HfCu4Te4 (space group I-42m)
functional: r²SCAN+rVV10
bulk modulus: 60 GPa

Cd2AuInSe2S2 (space group Cm)
functional: r²SCAN+rVV10
bulk modulus: 44 GPa

BiPd2Ca2 (space group Immm)
functional: r2SCAN
bulk modulus: 66 GPa

KGdC2O6 (space group C2/c)
functional: r²SCAN+rVV10
bulk modulus: 60 GPa

tetragonal perovskite SnTiO3
functional: r²SCAN+U+rVV10
bulk modulus: 85 GPa
measured: SnTiO3 (R-3): bulk modulus = 23 GPa (synchrotron powder diffraction in a diamond anvil cell to 19 GPa)

AlNi8 (space group I4/mmm)
functional: r2SCAN
bulk modulus: 211 GPa

NiSnB2O6 (space group R-3)
functional: r²SCAN+U+rVV10
bulk modulus: 182 GPa

ZrInAl (space group I41/amd)
functional: PBEsol
bulk modulus: 102 GPa